With r²SCAN, we obtain for RbScO2 (space group P63/mmc) a bulk modulus B_0 of 106 GPa.
Calculations on LiNH2 (space group Pnma) with r2SCAN+D3 yield a ΔE_f of -0.55 eV/atom. When LiNH2 (I-4) is measured, the formation enthalpy is -179.5 kJ/mol (powder, 298.15 K, National Bureau of Standards selected thermochemical value).
Calculations on Ti3Sn4Ge2F24 (space group P21/c) with rev-vdW-DF2 yield a mean atomic volume of 14.8 A^3/atom.
With r²SCAN, we obtain for SnS (space group Pnma, no. 62) a calculated Kane parameter E_p for the transition across the lowest direct bandgap of 2.94 eV.
Calculations on NiCu5Al6 (space group P-3m1, no. 164) with r²SCAN yield a ΔE_f of -0.28 eV/atom.
Calculations on Li(NH3)NO3 (space group P1) with vdW-DF3-opt2 yield a mean atomic volume of 9.5 A^3/atom.
Calculations on anti-K2NiF4-type Ba4Sb2O with r²SCAN yield a net spin moment of 0.00 μ_B/atom.
Calculations on Hg2BOF3 (space group P2_1/m, no. 11) with r2SCAN+rVV10 yield a net spin moment of 0.00 μ_B/atom.
With r2SCAN+rVV10, we obtain for Li2TiP2 (space group I-42d) a mean atomic volume of 18.9 A^3/atom.
With HSE06, we obtain for Sr3ZnNb2O9 (space group P-3m1, no. 164) a calculated E_g of 4.35 eV.
Calculations on C15 CaIr2 (space group Fd-3m, no. 227) with r²SCAN yield a calculated E_g of 0.00 eV. In the lab, CaIr2 (Fd-3m) shows a band gap of 0 eV (C15, a metal, no gap).
With HSE06 with spin-orbit coupling, we obtain for KAg2As (space group I4/mmm) an E_g,dir − E_g (HSE06+SOC) of 0.53 eV and a HSE06 energy gap without minus with spin-orbit interaction of 0.01 eV.
With r²SCAN, we obtain for Ba2CuScO4 (space group P4/mmm, no. 123) a mean atomic volume of 17.0 A^3/atom.
With r²SCAN, we obtain for Sr2PdTiO6 (space group C2/m, no. 12) a low-frequency dielectric constant of 45.7.
Calculations on KNH2 (space group P2_1/m, no. 11) with the Bethe-Salpeter equation (on r2SCAN's bands) yield a first bright exciton's total oscillator strength of 1.40 per nm³, an E(S_1) − E(T_1) of 248.9 meV, an oscillator strength f of the lowest-energy bright exciton, maximized over light polarization of 4.2 per nm³, a lowest singlet exciton binding energy from the Bethe–Salpeter equation of 0.945 eV and a splitting between the lowest singlet and the lowest bright exciton of 0.000 meV.
Calculations on KLiZrF6 (space group F-43m) with r²SCAN yield an electronic contribution to the dielectric constant of 2.04, a min. optical phonon freq. of 48 cm^-1, a highest optical phonon frequency for q → 0 including the nonanalytic term of 601 cm^-1 and a dielectric factor 1/ε∞ − 1/ε0 in the Fröhlich coupling of 0.350.